Computed values

formula  symmetry  case  theory  mean atomic volume [Å³ per atom]  expt.
ordered W0.8Mo0.2  I4/m, No. 87  -  GGA-PBE  16  -
PbSrZr2O6  I-42m  -  GGA-PBE  14  -
ordered ZrGe0.5Si0.5O4  C2/m, No. 12  -  LDA  10  -
Sn4C3Ge  P-4m2, No. 115  -  LDA  18  -
antifluorite Li2Se  Fm-3m  -  r²SCAN+D3(BJ)  18  volume 18.05 Å³/atom (diffraction)
MgZnTe2  P-4m2  -  GGA-PBEsol  30  -
RbPb2PBr2  P-6m2, No. 187  -1% biaxial strain in the (0001) plane  PET-MAD-S 1.6 (machine-learned potential)  32  -
lead monoxide  P6_3/mmc, No. 194  -  PBE+D3(BJ)  18  PbO (P4/nmm): volume 19.64 Å³/atom (diffraction)
Cd4SeTe3  R3m  at 2 GPa  Stillinger-Weber (force field)  31  -
ordered MoSSe0.25Te0.75  Pm, No. 6  +0.5% biaxial strain in the (001) plane  PBE+D3(BJ)  21  -
CoNiF4  P2_1/c, No. 14  -1.5% uniaxial strain along [010]  SevenNet-l3i5 (machine-learned potential)  12  -
BiGaH6  Fm-3m, No. 225  -  PET-OMAD-S (machine-learned potential)  14  -